Computed values

crystal & space group & case & method & remark & result & measured \\
\hline
ordered PtS0.5Se0.5Te & Pm, no. 6 & ε_biax = +2% in the (001) plane & rev-vdW-DF2 & - & density of states within about 0.2 eV of the Fermi level 0.321 states/eV per atom; energy relative to the unstrained cell 5.210 meV/atom; mean in-plane stress, positive in tension 2.050 GPa & - \\
NbRu2TiO8 & Cmmm, no. 65 & - & r²SCAN & - & volume 11 Å³/atom & - \\
W2CoPtP2 & Pmn21 & -1.5% biaxial strain in the (001) plane, other dimensions held & revPBE & - & density of states within about 0.4 eV of the Fermi level 0.604 states/eV per atom & - \\
Mo2SeTe3 & P3m1 & P3m1 order with 20% unlike pairs & LDA & doubtful: it includes the strain energy of another functional's geometry & energy relative to the P-3m1 order with 20% unlike pairs -1.283 meV/atom & - \\
MoTiS5 & Pmn21, no. 31 & - & PBEsol & - & density of states within about 0.4 eV of the Fermi level 0.444 states/eV per atom & - \\
WTaS2Se2 & Pm & - & PBE+D3(BJ) & - & density of states within about 0.4 eV of the Fermi level 0.423 states/eV per atom & - \\
layered hexagonal ScN & - & - & PBEsol & without LO-TO splitting & highest zone-center phonon frequency 502 cm-1 & ScN (Fm-3m): highest zone-centre phonon 340.7 cm⁻¹ (film, spectroscopic ellipsometry) \\
NbScPb2O6 & Pmm2, no. 25 & - & PBE & doubtful: it includes the strain energy of another functional's geometry & formation energy -2.3 eV/atom & - \\
AlGa3In2N6 & Cm, no. 8 & +2.4% equibiaxial strain in (100), other strain components zero & GFN1-xTB (tight binding) & - & energy relative to the unstrained cell 9.907 meV/atom; mean in-plane stress, positive in tension 4.447 GPa & - \\
ordered HfW0.5Mo0.5N2 & C2/m, no. 12 & 3 GPa & r²SCAN & - & longest distance from Hf to its first shell of neighbours 2.255 Å; change in volume -0.944 % & - \\
GaB3N2P2 & Imm2 & - & PBE+D3(BJ) & - & mean electron effective mass 0.54 m_e & - \\
Fe2CuAuSb2 & P-4m2, no. 115 & - & PBE & - & net magnetic moment 0.7 μB/atom & - \\
HgMnBa2S4 & P4/mmm, no. 123 & - & HSE06 & - & net magnetic moment 0.6 μB/atom & - \\
ordered HfSnTe0.5S1.5Se2 & - & isolated sheet & PBEsol & - & ionization energy 5.9 eV & - \\
In2GaN2As & P3m1, no. 156 & - & MACE-MPA-0 (machine-learned potential) & without LO-TO splitting & highest zone-center phonon frequency 535 cm-1 & - \\
ZrAl2CaO6 & I-42m, no. 121 & 5 GPa & rev-vdW-DF2 & - & volume 10 Å³/atom & - \\
SiC3 & P-4m2, no. 115 & ε_biax = +1.5% in the (001) plane & PET-MAD-S 1.6+D3(BJ) (machine-learned potential) & - & energy relative to the unstrained cell 6.608 meV/atom; mean in-plane stress, positive in tension 8.783 GPa & - \\
WTa2CN2 & Amm2, no. 38 & - & r²SCAN+rVV10 & - & density of states within about 0.2 eV of the Fermi level 0.120 states/eV per atom & - \\
ordered Hf0.5Ti0.5Sb0.5P0.5 & P3m1, no. 156 & P3m1 configuration, 25% heteroatomic pairs & PBE & - & theoretical band gap 0.0 eV & - \\
Sr3AsSb & Pm-3m, no. 221 & 1 GPa & HSE06 & - & theoretical smallest direct gap 0.867 eV & - \\
zinc-blende InN & - & - & PET-OMat-S (machine-learned potential) & - & volume 16 Å³/atom & InN (P63mc): volume 15.39 Å³/atom (diffraction) \\
Al2NiRu & P4/mmm, no. 123 & - & PBE & - & lowest optical phonon at the zone centre (negative if imaginary) 166.7 cm⁻¹ & - \\
SrFeO2 & P4/mmm & - & WC & - & density of states within about 0.2 eV of the Fermi level 0.482 states/eV per atom; mean Fermi velocity 3.571 10⁵ m/s; spin polarisation near the Fermi level -59.14 %; largest spin moment on one atom 2.621 μB & ordered moment 3.6 μB (for Fe, 10 K, neutron powder diffraction) \\
Bi2Mg2Ba & P-3m1, no. 164 & - & HSE06@PBE & - & theoretical smallest direct gap 1.194 eV & - \\